crystal, symmetry, case, functional, result, expt.
trigonal In3GaTeSe3, P3m1, -, PBE+D3(BJ), lattice constant a 4.039 Å; lattice constant c 33.53 Å, -
tetragonal LuSi2NbO8, I-4m2, "substitutional Ga impurity at the Si site (Ga_{Si}) (site 2 of 2), substituted fraction x = 1/6", PBEsol, lattice constant a 6.596 Å; lattice constant c 6.032 Å; mean distance from the doped site to its 4 nearest neighbours 1.808 Å; change in volume per atom 1.887 %, -
cubic Mg3CuO4, Pm-3m, -, r2SCAN, lattice constant a 4.192 Å, -
In2Ga2PAs3, Cm, -, PBEsol, lattice constant a 13.72 Å; lattice constant b 4.112 Å; lattice constant c 7.122 Å; density 5.243 g/cm³; mean distance to the nearest neighbour 2.478 Å; β of the conventional cell 99.98 °, -
trigonal WMo3Se2Te6, P3m1, -, rVV10, lattice constant a 3.535 Å; lattice constant c 27.95 Å, -
rhombohedral Hf2CoAuSn2, R3m, -, PBEsol, lattice constant a 4.389 Å; lattice constant c 21.49 Å, -
rock-salt titanium mononitride, Fm-3m, -, PBE, lattice constant a 4.247 Å; density 5.366 g/cm³; mean distance to the nearest neighbour 2.123 Å; shortest distance between two atoms 2.123 Å, "a = 4.235 Å (powder X-ray diffraction), density 5.43 g/cm³ (theoretical (fully dense) value)"
orthorhombic ordered Ga0.5Al0.5As, Pmn21, -, PBE, lattice constant a 4.068 Å; lattice constant b 8.133 Å; lattice constant c 5.752 Å, -
monoclinic ordered Sn0.1Si0.4Ge0.5, Cm, -, PBEsol, lattice constant a 6.930 Å; lattice constant b 4.001 Å; lattice constant c 16.56 Å, -
InGa3P4, R3m, -, PBEsol, lattice constant a 3.918 Å; lattice constant c 38.54 Å, -
rhombohedral ordered W0.5Mo0.5S2, R3m, -, PBE+D3(BJ), lattice constant a 3.155 Å; lattice constant c 36.08 Å, -
trigonal HfSn3S2Se6, P3m1, "substitutional As impurity at the Se site (As_{Se}) (site 3 of 6), substituted fraction x = 1/18", PBE+D3(BJ), lattice constant a 3.772 Å; lattice constant c 23.55 Å; mean distance from the doped site to its 3 nearest neighbours 2.690 Å; change in volume per atom -1.558 %, -
Al2Cd, -, "film, in (100) orientation,, t_film ≈ 9 Å, surface ∥ parent {110}_cubic", PBE, lattice constant a 3.038 Å; lattice constant b 12.32 Å; mean distance to the nearest neighbour 2.815 Å; height between the outermost atoms 7.623 Å, -
tetragonal ordered In0.875Al0.125N, P-42m, -, PBE, lattice constant a 4.966 Å; lattice constant c 9.928 Å, -
monoclinic RuCoSi4, C2/m, -, PBEsol, lattice constant a 12.41 Å; lattice constant b 3.732 Å; lattice constant c 6.975 Å; density 5.620 g/cm³; mean distance to the nearest neighbour 2.296 Å; β of the conventional cell 95.05 °, -
SrTiO3, R3m, "Fe substituting for Ti, 1 in 7", PBE, lattice constant a 5.562 Å; lattice constant c 6.843 Å; mean distance from the doped site to its 6 nearest neighbours 1.956 Å; change in volume per atom -0.696 %, -